According to GFN1-xTB (tight binding), W7Mo (P-4m2) (-0.8% uniaxial strain along [001]) has an energy relative to the unstrained structure of 1.928 meV atom⁻¹ and a uniaxial stress σ (positive in tension) of -4.412 GPa.

According to PBE+D3(BJ), cubic perovskite CsHgCl3 (+1.5% strain applied along the [110] axis) has a calculated bandgap of 0.0 eV.

According to GGA-PBEsol, L12 YPd3 (No. 221) has a bulk modulus K of 147 GPa.

According to GGA-PBE, wurtzite BN (-2.4% strain along the [11-20] axis, no transverse cell relaxation) (remark: without LO-TO splitting) has a highest Γ-point phonon frequency of 1129 cm^-1. Measurements on unstrained BN (hexagonal, AA' stacking, P63/mmc) find a highest zone-centre phonon of 1366 cm⁻¹ (Raman spectroscopy).